Cu3MgV4O14 [P1, no. 1] | r2SCAN+U | ΔEf -2.0 eV/atom
DyCuOSe [P4/nmm, no. 129] | hybrid DFT (HSE06) | density 8.11 g/cm^3 | formation energy ΔEcp relative to the most competing phases -27 meV atom⁻¹
MnCo3B4 [Pm, no. 6] | DFT (r2SCAN) | magnetization M 0.3 μ_B/atom [measured: Co0.75Mn0.25B (alloy, Pnma): saturation moment per atom 0.2646 μB (VSM)]
Ag2CdSiTe4 [I-42m] | DFT (r2SCAN) | ΔEf -0.2 eV/atom
Fe4Co [I4/mmm], (110) surface | DFT (r2SCAN) (remark: on (110), next to Fe) | r2SCAN activation energy for dissociation of adsorbed H2 0.00 eV | r2SCAN energy of H2 fragments coadsorbed on neighboring sites -1.51 eV | r2SCAN transition-state energy for H2 dissociation -0.35 eV
PrCuGa2 [Cmcm], (131) surface, slab: large | BEEF-vdW, on RPBE's structures | BEEF-vdW hydrogen adsorption energy E_ads -0.31 eV | BEEF-vdW sulfur adsorption energy E_ads -2.25 eV | difference in adsorption energies ΔE_ads(H) − ΔE_ads(S) at the BEEF-vdW level 1.93 eV
GaTi7N8 [Fm-3m, no. 225] | DFT (r2SCAN) | mean atomic volume 10 Å3/atom
Pd3Pb2As (510) surface [Cmc21, no. 36] | DFT (r2SCAN) | work function φ 4.2 eV
MgO [F-43m, no. 216] | DFT (r2SCAN) | ε_STH − ε_VBM 1.61 eV | EST(h⁺) 0.589 eV
In7VSe20 (110) surface [P1, no. 1] | r2SCAN+rVV10 | surface energy per unit area 0.2 J m-2
L12 MgPt3 | DFT-PBEsol | shear modulus G 93 GPa | Young's modulus of elasticity 244 GPa
Sn5Se7 (101) surface [C2/m, no. 12] | DFT-PBEsol | surface energy per unit area 0.2 J m-2
NiIn8As7S32 [C2, no. 5] | r2SCANh | calculated band gap 1.1 eV
Ti3TaN2 [Cmcm, no. 63] | DFT (r2SCAN) | calculated band gap 0.0 eV
GeSi2Se6 [C2/c, no. 15] | G0W0 from r2SCAN (with r2SCAN's spin-orbit coupling added) | minimum vertical band gap from one-shot GW with spin-orbit coupling 2.49 eV | calculated difference between the direct and fundamental band gaps (G0W0+SOC) 0.00 eV
Cd5TeSe4 [P3m1, no. 156], B at an interstitial site | r2SCAN+rVV10, against HSE06's band edges | acceptor ionization energy 0.82 eV
Y4TlInSe2 [P-6m2], (10-10) surface | DFT (r2SCAN) (remark: on the In side of (10−10), N next to Y, H to In and Y) | r2SCAN activation energy for dissociation of adsorbed NH3 0.86 eV | r2SCAN transition-state energy for NH3 dissociation -0.157 eV
high-temperature Ru2Ge3 (112) surface | learned potential, on a structure that it relaxed and DFT didn't | MLIP adsorption energy of O (MLIP-relaxed structure, no DFT relaxation) 0.35 eV | MLIP adsorption energy of S (MLIP-relaxed structure, no DFT relaxation) -1.60 eV | ΔE_O* − ΔE_S* (ML potential, geometry relaxed by the same potential and not by DFT) 1.944 eV
Ag2HgSnTeSe3 [P1, no. 1] | r2SCAN+rVV10 | mean atomic volume 28 Å3/atom
Nb2C [P-3m1, no. 164], dilute Be solute | DFT (r2SCAN) | solution energy of Be on the C site 1.44 eV | solution energy of Be on the C site at saturation 1.89 eV | relaxation volume of Be on the C site 3.6 Å3
Ag2CdSnTe4 [I-42m, no. 121] | derived from HSE06, and from the study of doping limits (r2SCAN+rVV10, against HSE06's band edges) | energy difference between the n-type and p-type doping limits 0.40 eV
TaVB3 [Cmcm, no. 63], dilute Y solute | DFT (r2SCAN) | yttrium heat of solution 0.00 eV | dissolution energy of yttrium at saturation 1.58 eV | ΔV per Y atom 6.7 Å3
Ir3Si5 [P21/c, no. 14], H at an interstitial site | r2SCAN, against HSE06's band edges | donor ionization energy ΔED from the conduction band edge 0.64 eV | deepest defect level measured from the nearest band edge 0.64 eV | acceptor ionization energy 0.86 eV | formation energy of interstitial H⁺ with the Fermi level at the valence band maximum 0.79 eV
NiRhGe2 (111) surface [Pmc21, no. 26], no spin | DFT (r2SCAN) | surface energy per unit area 1.6 J m-2